Experiment gives SbSiTe3 (R-3) a band gap of 0.6 eV (powder, optical absorption edge). At the r²SCAN+rVV10 level, SbSiTe3 (space group #148) shows a calculated band gap of 0.71 eV. Measurements on Ag2CO3 (P21/m) find a band gap of 2.5 eV (monoclinic). According to HSE06 hybrid DFT, monoclinic disilver carbonate has a calculated band gap of 1.87 eV. According to r2SCAN meta-GGA, Zn12Ag3IrRh8 (space group #139) has a calculated band gap of 0.00 eV. Measurements on Fe2RbAs2 (I4/mmm) find a band gap of 0 eV (a metal, no gap). At the HSE06 hybrid DFT level, Fe2RbAs2 (space group #139) shows a calculated band gap of 0.00 eV. According to HSE06 hybrid DFT, AgTl2I3 (space group #148) has a calculated band gap of 3.08 eV. At the r2SCAN meta-GGA level, In2CoCa (space group #63) shows a calculated band gap of 0.00 eV. According to DD-RSH-CAM with spin-orbit coupling, Ba4CdZnP4 (space group Cm) has a calculated band gap of 1.26 eV. According to r2SCAN meta-GGA, Ni6Lu3Si2 (space group #229) has a calculated band gap of 0.00 eV. According to HSE06 hybrid DFT, RhMgCaH5 (space group #129) has a calculated band gap of 1.08 eV. According to HSE06 hybrid DFT, Sn3Sc2I8Br4 (space group #3) has a calculated band gap of 2.72 eV. At the an optimally tuned hybrid with spin-orbit coupling level, CaZrTeO6 (space group P312) shows a calculated band gap of 5.53 eV. At the r²SCAN+rVV10 level, VSrOF5 (space group #1) shows a calculated band gap of 3.08 eV.